{"compound": "SrCaB4C4", "space_group": "#97", "method": "PET-MAD-S 1.6 (machine-learned potential)", "average volume per atom [Å³/atom]": 11.3}
{"compound": "NaGaGeSe2S2", "space_group": "#5", "method": "PET-OMAD-S (machine-learned potential)", "average volume per atom [Å³/atom]": 25.6}
{"compound": "Zn7S6Te", "space_group": "#44", "method": "r2SCAN+D3(BJ)-ATM", "average volume per atom [Å³/atom]": 20.5}
{"compound": "InGa2Sn", "space_group": "#123", "method": "DFT-r2SCAN", "average volume per atom [Å³/atom]": 22.6}
{"compound": "B3PAsSb", "space_group": "#156", "method": "DFT-PBEsol", "average volume per atom [Å³/atom]": 14.3}
{"compound": "Rb4K2Au4BrCl", "space_group": "Imm2", "method": "DFT-r2SCAN", "average volume per atom [Å³/atom]": 32.7}
{"compound": "CdZnSSe", "space_group": "P-6m2", "method": "PBEsol+U", "average volume per atom [Å³/atom]": 19.0}
{"compound": "ScBiSe", "space_group": "#129", "method": "DFT (LDA)", "average volume per atom [Å³/atom]": 23.9}
{"compound": "Pt4Hg", "space_group": "#166", "method": "OFR2", "average volume per atom [Å³/atom]": 16.0}
{"compound": "Sc3NiGa2Al3", "space_group": "#189", "method": "SCAN", "average volume per atom [Å³/atom]": 16.9}
{"compound": "CaLa2Ga3", "space_group": "#123", "method": "BLYP", "average volume per atom [Å³/atom]": 27.8}
{"compound": "CaNiAgSi2", "space_group": "#22", "method": "MACE-MPA-0 (machine-learned potential)", "average volume per atom [Å³/atom]": 17.4}
{"compound": "La3Bi2Se", "space_group": "#71", "method": "SG4", "average volume per atom [Å³/atom]": 32.4}
{"compound": "RbK3Tl2I6", "space_group": "#5", "method": "DFT-r2SCAN", "average volume per atom [Å³/atom]": 45.4}
{"compound": "SiTe2", "space_group": "#72", "system": "(001) plane strained biaxially by +1.5%", "method": "vdW-DF-cx", "average volume per atom [Å³/atom]": 33.0}
{"compound": "BaPtZn2Ge", "space_group": "#107", "method": "DFT-PBEsol", "average volume per atom [Å³/atom]": 20.6}
{"compound": "MgCdTe2", "space_group": "#115", "system": "(001) plane strained biaxially by +2.4%", "method": "AM05", "average volume per atom [Å³/atom]": 34.8}
{"compound": "ScCdNi4", "space_group": "#216", "system": "uniaxial [001] strain of +2%", "method": "MACE-MPA-0 (machine-learned potential)", "average volume per atom [Å³/atom]": 13.7}
{"compound": "rock-salt CdS", "system": "(001) plane strained biaxially by +1%", "method": "AM05", "average volume per atom [Å³/atom]": 20.1, "experiment": "unstrained CdS (F-43m): volume 24.81 Å³/atom (diffraction)"}
{"compound": "AlBN2", "space_group": "#31", "system": "pressurized to 8 GPa", "method": "vdW-DF3-opt1", "average volume per atom [Å³/atom]": 7.8}
{"compound": "CoW", "space_group": "#221", "method": "PET-OMat-S (machine-learned potential)", "remark": "not the ground state", "average volume per atom [Å³/atom]": 13.6}
{"compound": "InAl3N4", "space_group": "#25", "method": "DFT-HSE06", "average volume per atom [Å³/atom]": 11.5}
{"compound": "HfSSe", "space_group": "P3m1", "system": "+1% biaxial strain in the (0001) plane", "method": "HSE06+D3(BJ)", "average volume per atom [Å³/atom]": 22.8}
{"compound": "Cd3Hg2SeTe4", "space_group": "#160", "system": "(10-10) plane strained biaxially by -0.8%", "method": "DFT-HSE06", "average volume per atom [Å³/atom]": 33.8}